The (110) surface of Cs3CoF6 (Fm-3m) (10.2 Å film) was studied in r2SCAN meta-GGA (remark: not the ground state; doubtful: the run may have ended in a false, metastable or unconverged electronic or spin state), where its calculated band gap equals 0.52 eV.
Ga₃P₂As(112̄0) surface (#156) (5.8 Å film) was studied in HSE06@PBE, where its calculated band gap equals 0.94 eV.
Within PW91, NiPdGeSi(1 0 0) surface (#31) (7.0 Å film) is found to have a calculated band gap of 0.00 eV.
Within DFT-LDA, the (001) surface of RbF (Fm-3m) (16.4 Å film) is found to have a calculated band gap of 5.18 eV. Experimentally, bulk RbF (Fm-3m) has a band gap of 10.3 eV.
Within HSE06@PBE, ZrHfGeSiO₈ (#82) is found to have a calculated band gap of 6.06 eV.
Within GGA-PBEsol, a (110) slab of Li (about 7 Å thick) is found to have a calculated band gap of 0.00 eV.
A 2D sheet of ordered W₀.₅Mo₀.₅Se₂ was studied in GGA-PBEsol (remark: doubtful: the gap is so narrow that the bands may be crossed or inverted), where its calculated band gap equals 0.02 eV.
Within PW91, YSc2In2N5 (Imm2) is found to have a calculated band gap of 1.01 eV.